DFT results

Ti4Ge3N8 (R-3m) by r²SCAN => cell volume per atom 10 Å3/atom
Ag8Cu8Al15ReS32 (P-4) by r2SCANh => calculated E<sub>gap</sub> with SO coupling 1.30 eV, E<sub>hull</sub> (compound itself excluded from the hull) 85 meV per atom
monoclinic SnZnLi<sub>2</sub>Se<sub>2</sub>S<sub>2</sub> (P2<sub>1</sub>, No. 4), (30-2)-oriented surface by r²SCAN => surface energy γ 0.3 J/m^2
AlS6Sm3 (Cmc2_1, No. 36) by r²SCAN => B<sub>0</sub> 68 GPa
tetragonal AgPd<sub>5</sub>Se (P4/mmm, No. 123) by r²SCAN => net magnetic moment μ 0.0 μB/atom
monoclinic TaBiBa<sub>2</sub>O<sub>6</sub>, (10-1)-oriented surface by r²SCAN => surface energy γ 0.7 J/m^2
orthorhombic RhLaO<sub>3</sub> (Cmcm, No. 63) by HSE06 => calculated min. direct gap 2.55 eV, calculated E<sub>gap</sub> with SO coupling 2.52 eV, volumetric mass density 7.91 g/cm³, E<sub>hull</sub> (compound itself excluded from the hull) 71 meV per atom; vs measured: RhLaO3 (Pnma): band gap = 1.35 eV; RhLaO3 (perovskite, Pnma): band gap = 1.6 eV (approximate value), density = 7.866 g/cm³ (from unit-cell volume)
cubic TaAlBa<sub>2</sub>O<sub>6</sub> (Fm-3m, No. 225) by HSEsol => calculated min. direct gap 5.22 eV, calculated E<sub>gap</sub> with SO coupling 5.13 eV, volumetric mass density 7.80 g/cm³, E<sub>hull</sub> (compound itself excluded from the hull) -24 meV per atom
tetragonal Be<sub>2</sub>Mo<sub>3</sub> (P4/mbm, No. 127) by r²SCAN => ΔH<sub>f</sub> -0.2 eV per atom
PdPt4Au (C2/m) by r²SCAN (remark: the magnetic order is undecided) => largest atom-resolved magnetic moment 0.24 μ_B, magnetization 0.12 T, abs(P(E<sub>F</sub>)) 15 %, ferromagnetic stabilization energy relative to the lowest competing magnetic order 0.0 meV per magnetic atom
trigonal In<sub>2</sub>YO<sub>2</sub> (P-3m1, No. 164) by r²SCAN => volumetric mass density 5.79 g/cm³, atomisation energy per atom 5.06 eV per atom, DOS at the Fermi level 0.17 per eV per atom
trigonal Ta<sub>2</sub>Zn<sub>4</sub>O<sub>9</sub> (P-3c1, No. 165) by r²SCAN => E<sub>ST</sub> (hole) 0.24 eV, hole polaron level depth (ε<sub>pol</sub> − E<sub>VBM</sub>) 0.94 eV
cubic Ni<sub>2</sub>Lu<sub>2</sub>O<sub>7</sub> (Fd-3m, No. 227), (331)-oriented surface, no spin by r²SCAN (remark: may be polar) => surface energy γ 1.7 J/m^2
triclinic Rh<sub>12</sub>InSb<sub>10</sub>Se<sub>13</sub> (P1, No. 1), (101)-oriented surface by r²SCAN (remark: on the InSb2Se3 side of (101), with the saddle 0.64 eV below the gas) => ΔE‡_diss from H<sub>2</sub>(g) (r²SCAN) 0 eV
monoclinic Ga<sub>3</sub>LaTe<sub>6</sub> (C2/c, No. 15) by HSE06 => calculated bandgap 0.8 eV
hexagonal HgBaO<sub>2</sub> (P6<sub>3</sub>/mcm, No. 193), (21-30)-oriented surface by r2SCAN+rVV10 => surface energy γ 0.6 J/m^2
rhombohedral NbFeMnNiO<sub>6</sub> (R3, No. 146) by r2SCAN+rVV10 => net magnetic moment μ 0.2 μB/atom
monoclinic MoTl<sub>2</sub>O<sub>4</sub> (C2, No. 5) by r2SCAN+rVV10 => net magnetic moment μ 0.0 μB/atom
cubic Ta<sub>2</sub>Ir<sub>2</sub>Sr<sub>3</sub>KO<sub>12</sub> (Pn-3, No. 201), neutral oxygen vacancy by r²SCAN => total magnetic moment difference (cell with one vacancy minus perfect cell) -0.09 μ_B
Cs2Mo2O7 (P-1), (100) surface by r²SCAN (remark: perhaps lowered by a distortion) => surface energy γ 0.2 J/m^2
monoclinic MnSb<sub>2</sub>S<sub>4</sub> by r2SCAN+rVV10 => cell volume per atom 23 Å3/atom; vs measured: MnSb2S4 (Pnma): volume = 22.45 Å³/atom (diffraction)
monoclinic Pt<sub>2</sub>Br<sub>3</sub>F<sub>5</sub> (P2<sub>1</sub>, No. 4) by HSE06 => calculated bandgap 2.4 eV
Ta3Co2Au3 (P4/mmm), (001) surface by r²SCAN => E<sub>ad</sub> (intact H<sub>2</sub>O, r2SCAN) -0.24 eV
tetragonal Mn<sub>3</sub>Si (P4<sub>2</sub>/n, No. 86), (110)-oriented surface, slab: large by learned potential, on a structure that it relaxed and DFT didn't => E<sub>ads</sub>(O) from an ML potential on its own relaxed geometry without DFT relaxation -0.78 eV